Calculated properties

Zr3V2Si3C (10-10) in No. 193; r2SCAN; work function: 4.9 eV
KBaPdTaO6 in F-43m, (211) surface; r2SCAN+rVV10 (remark: may be polar); surface energy: 1.6 J/m²
SiC in No. 164; r2SCAN; shear modulus: 191 GPa; Young's modulus: 443 GPa [experiment: SiC (phase not stated): shear modulus = 174 GPa; SiC (α, P63mc): Young's modulus = 410 GPa (ceramic)]
Hf31RuO64 in P1; HSE06; calculated band gap: 2.4 eV
CdZn2Sn3N6 in No. 5; the study of doping limits (r2SCAN+rVV10, against HSE06's band edges); n-type doping limit below the conduction-band bottom: -1.63 eV; p-type doping limit above the valence-band top: 1.40 eV
Cu3Mg2AsO6 in No. 12; HSE06; calculated band gap: 2.5 eV
NbMo2O6 in No. 136; r2SCAN; largest atomic moment: 0.89 μB; magnetisation: 0.00 T; lead of parallel spins over the best other order: -69 meV per magnetic atom
TlIn5GaO9F3 in P1; r2SCAN+rVV10; energy of formation: -2.0 eV per atom
Pr4NiSb4 in No. 215; r2SCAN; volume: 30 Å³ per atom
Ag4O2N2S in No. 33; r2SCANh; calculated least direct gap: 1.75 eV; calculated band gap with spin-orbit coupling: 1.75 eV; density: 6.41 g/cm³; energy above competing phases: 403 meV/atom
LiYb2YSeS3 in No. 62; r2SCAN; shear modulus: 41 GPa; Young's modulus: 97 GPa
Zr16N17 in No. 164; r2SCAN; energy of formation: -1.9 eV per atom
BaCeTiN3 in No. 14, neutral N-site vacancy, N-rich; r2SCAN; defect formation energy: 4.1 eV
orthorhombic Cu3AsS4; HSE06; calculated least direct gap: 1.29 eV; calculated band gap with spin-orbit coupling: 1.29 eV; density: 4.43 g/cm³; energy above competing phases: -34 meV/atom [experiment: smallest direct gap = 1.44 eV (optical and photocurrent spectra), band gap = 1.24 eV, density = 4.45 g/cm³ (enargite)]
ReOs3Ir3 in No. 57; r2SCAN; volume: 14 Å³ per atom
Mg2ZnS3 in Cc, (13-3) surface; r2SCAN; surface energy: 0.6 J/m²
Pr2O2Te in No. 139; r2SCAN; volume: 22 Å³ per atom [experiment: volume = 21.16 Å³/atom (diffraction)]
Y7Ga16Pb in No. 191; r2SCAN; bulk modulus: 77 GPa
RbNaSi4O9 in No. 146; r2SCAN; energy of formation: -2.8 eV per atom
CeZnAsN in No. 129; r2SCAN+rVV10; density: 6.95 g/cm³; energy above competing phases: -124 meV/atom; cohesive energy: 4.64 eV/atom
Y2Hf2Pb2C3 in P-3m1, (0001) surface; r2SCAN; work function: 4.6 eV
FeTiO3 in No. 2; r2SCAN+U; density: 4.74 g/cm³; energy above competing phases: -15 meV/atom [experiment: FeTiO3 (rhombohedral, R-3): density = 4.72 g/cm³ (298 K)]
Sc4Zr2Ti3Al19 in P4/mmm, (100) surface; r2SCAN+rVV10; surface energy: 1.8 J/m²
PbHf2SnSe2S4 in P21/c; r2SCAN+rVV10; energy of formation: -1.3 eV per atom